[PET-OMAD-S (machine-learned potential)] zircon-type ZrSiO4: shear modulus (Hill average) = 99.41 GPa, Young's modulus (Hill average) = 257.9 GPa, elastic constant C11 = 389.8 GPa, elastic constant C12 = 63.07 GPa, elastic constant C13 = 144.3 GPa, elastic constant C33 = 448.8 GPa; vs experimental value: shear modulus = 109.3 GPa (single crystal, 295 K, Voigt-Reuss-Hill average of measured adiabatic elastic constants), Young's modulus = 207 GPa (zircon, ceramic, 5-15% porosity), C11 = 423 GPa (zircon), C12 = 75.3 GPa (zircon, 293 K, resonant ultrasound spectroscopy), C13 = 149 GPa (zircon), C33 = 490 GPa (zircon, single crystal, nonmetamict)
[GGA-PBEsol] nitratine (NaNO3) (space group R-3c): shear modulus (Hill average) = 13.94 GPa, Young's modulus (Hill average) = 36.01 GPa, elastic constant C11 = 62.43 GPa, elastic constant C12 = 22.44 GPa, elastic constant C13 = 18.59 GPa, elastic constant C33 = 31.80 GPa; vs experimental value: shear modulus = 12 GPa (nitratine, single crystal, 298 K, isotropic average), C11 = 54.6 GPa (nitratine, single crystal, 298 K), C12 = 21.01 GPa (ultrasonic), C13 = 17.96 GPa (ultrasonic), C33 = 32.8 GPa (by ultrasonic pulse echo, on a single crystal)